Computed values

silicon dioxide (space group P6₂22), +1% uniaxial strain parallel to [1-100] / non-SCC DFTB (tight binding) / volume: 13.1 Å³ per atom [experiment: unstrained SiO2 (P6222): volume = 13.23 Å³/atom (diffraction)]
body-centered cubic metallic lithium / PBE / density: 0.567 g/cm³ / mean distance to the nearest neighbour: 2.978 Å / lattice constant a: 3.439 Å / mean distance from the Li site to its 8 nearest neighbours: 2.978 Å [experiment: density = 0.534 g/cm³ (specific gravity), a = 3.5 Å (bcc, 298 K)]